Calculated properties

* Ba2TaAs3 (No. 62): HSE06 hybrid DFT calculated minimum vertical gap between the valence and conduction bands 1.13 eV
* PbLaMgTaO6 (No. 146): HSE06 hybrid DFT calculated minimum vertical gap between the valence and conduction bands 4.74 eV, calculated SOC-corrected band gap 4.43 eV
* In4Se3 (tetraindium triselenide) (No. 58): HSE06 hybrid DFT calculated minimum vertical gap between the valence and conduction bands 0.62 eV, calculated SOC-corrected band gap 0.59 eV [measured: band gap = 0.65 eV]
* Sr3LaSbTe3 (P4/mmm): HSE06 hybrid DFT calculated minimum vertical gap between the valence and conduction bands 0.65 eV